Computed values

Cs3As4P3 in R3, no. 146 was studied in r2SCAN+rVV10, where its cell volume per atom equals 37.2 A^3/atom.
MnAlSi in P4/nmm was studied in r2SCAN, where its cell volume per atom equals 13.9 A^3/atom.
In the lab, TiO2 (Pbca) shows a volume of 10.72 Å³/atom (diffraction). orthorhombic-I TiO2 was studied in r2SCAN, where its cell volume per atom equals 9.2 A^3/atom.
Within r2SCAN+rVV10, CuAsTe2 in C2/m, no. 12 is found to have a cell volume per atom of 27.0 A^3/atom.